First-principles data

crystal	space group	case	theory	result	lab value
tetragonal TiWAl2	P4/mmm	-	EAM (force field)	second-order elastic constant C44 32.93 GPa; VRH Poisson's ratio 0.394; longitudinal sound speed in the polycrystalline material 4.546 km s⁻¹; v_t (polycrystal) 1.904 km s⁻¹; Debye temperature Θ_D from the average sound velocity 247.2 K	-
tetragonal CrMn2AlN	P4/mmm	-	PET-OMat-S (machine-learned potential)	second-order elastic constant C44 81.62 GPa; VRH Poisson's ratio 0.278; longitudinal sound speed in the polycrystalline material 6.893 km s⁻¹; v_t (polycrystal) 3.821 km s⁻¹; Debye temperature Θ_D from the average sound velocity 570.4 K	-
tetragonal CrFe2CoNi8	P4/mmm	-	MEAM (force field)	second-order elastic constant C44 106.9 GPa	-
rhombohedral CoCu2Al2	R3m	-	PET-OMat-S (machine-learned potential)	second-order elastic constant C44 57.04 GPa; VRH Poisson's ratio 0.322; longitudinal sound speed in the polycrystalline material 5.506 km s⁻¹; v_t (polycrystal) 2.822 km s⁻¹; Debye temperature Θ_D from the average sound velocity 399.8 K	-
cubic zirconium nitride	Fm-3m	on the lattice of NbN	revPBE	second-order elastic constant C44 125.8 GPa; VRH Poisson's ratio 0.288; longitudinal sound speed in the polycrystalline material 8.959 km s⁻¹; v_t (polycrystal) 4.885 km s⁻¹; Debye temperature Θ_D from the average sound velocity 731.4 K	unstrained ZrN (Fm-3m): C44 = 138 GPa (295 K, neutron scattering), Poisson's ratio = 0.25, Debye temperature = 515 K (calorimetric, heat capacity)
trigonal Sn3Si5	P3m1	-	PET-OMAD-S (machine-learned potential)	second-order elastic constant C44 24.89 GPa; VRH Poisson's ratio 0.307; calculated Vickers hardness (empirical relation) 4.206 GPa; longitudinal sound speed in the polycrystalline material 4.904 km s⁻¹; v_t (polycrystal) 2.588 km s⁻¹; Debye temperature Θ_D from the average sound velocity 295.5 K	-
trigonal Cd4Zn2SeS5	P3m1	-	Stillinger-Weber (force field)	second-order elastic constant C44 32.74 GPa; VRH Poisson's ratio 0.278; longitudinal sound speed in the polycrystalline material 5.015 km s⁻¹; v_t (polycrystal) 2.782 km s⁻¹; Debye temperature Θ_D from the average sound velocity 322.6 K	-
tetragonal SrAl2ZrO6	P4/mmm	-	rigid-ion Morse (force field)	second-order elastic constant C44 124.0 GPa; VRH Poisson's ratio 0.316; longitudinal sound speed in the polycrystalline material 7.743 km s⁻¹; v_t (polycrystal) 4.019 km s⁻¹; Debye temperature Θ_D from the average sound velocity 618.1 K	-
L12 TiZn3	-	-	DFT-PBEsol	second-order elastic constant C44 85.49 GPa; VRH Poisson's ratio 0.315; longitudinal sound speed in the polycrystalline material 5.044 km s⁻¹; v_t (polycrystal) 2.622 km s⁻¹; Debye temperature Θ_D from the average sound velocity 359.6 K	-
hexagonal Co6ZrSiGe5	P6mm	-	PET-OMat-S (machine-learned potential)	second-order elastic constant C44 78.13 GPa; VRH Poisson's ratio 0.263; longitudinal sound speed in the polycrystalline material 6.096 km s⁻¹; v_t (polycrystal) 3.458 km s⁻¹; Debye temperature Θ_D from the average sound velocity 485.8 K	-
cubic RbSnF3	Pm-3m	-	DFT-PBEsol	second-order elastic constant C44 8.52 GPa; VRH Poisson's ratio 0.348; longitudinal sound speed in the polycrystalline material 3.929 km s⁻¹; v_t (polycrystal) 1.898 km s⁻¹; Debye temperature Θ_D from the average sound velocity 232.3 K	-
rhombohedral BiInS3	R3c	-	PET-OMAD-S (machine-learned potential)	second-order elastic constant C44 18.30 GPa; VRH Poisson's ratio 0.371; longitudinal sound speed in the polycrystalline material 3.794 km s⁻¹; v_t (polycrystal) 1.719 km s⁻¹; Debye temperature Θ_D from the average sound velocity 198.9 K	-